Calculated properties

CeSn3 (Pm-3m, #221); HSEsol; E_f: -0.6 eV/atom [experimental value: formation enthalpy = -234 kJ/mol (give or take 0.021, by direct calorimetry)]
K2AgVS4 (Fddd, #70), at the r2SCAN+rVV10 geometry; r2SCAN with its own U and V; theoretical VBM–CBM gap: 1.9 eV
orthorhombic PbBr2; MS2; unit-cell parameter a: 8.066 Å; cell length b: 4.713 Å; unit cell dimension c: 9.774 Å [experimental value: a = 8.068, b = 4.767, c = 9.466 Å (on the paper's own axes)]
gamma-WO3; revPBE; E_f: -2.0 eV/atom [experimental value: formation enthalpy = -842.9 kJ/mol]
rock-salt CsH (Fm-3m); DFT-PBEsol; elastic modulus C33: 26.5 GPa; elastic modulus C44: 5.4 GPa; elastic modulus C66: 5.4 GPa
Ca12Al14O33 (I-4); DFT (r2SCAN); unit-cell parameter a: 12.002 Å; unit cell dimension c: 11.903 Å
berthierite (FeSb2S4) (Pnma); r2SCANh; m_spin(Fe): 3.50 μB
chalcopyrite CdSnP2 (I-42d), on the r2SCAN+rVV10 structure; CAM-B3LYP; theoretical direct band gap: 3.50 eV [experimental value: band gap = 1.17 eV (chalcopyrite, direct, lowest interband transition A)]